* As1 Ga1, +1% biaxial strain in the (001) plane: GFN1-xTB (tight binding) cell volume per atom 24.3 Å3/atom; vs expt.: unstrained As1 Ga1 (F-43m): volume 22.59 Å³/atom (diffraction)
* SnSSe [P63mc]: LDA cell volume per atom 22.1 Å3/atom
* TiSiC2 [P63mc]: PBE formation energy -0.13 eV/atom
* SnSi5C6 [P3m1], -4.5% biaxial strain in the (0001) plane: PBE strain component in the direction normal to (0001) 1.098 %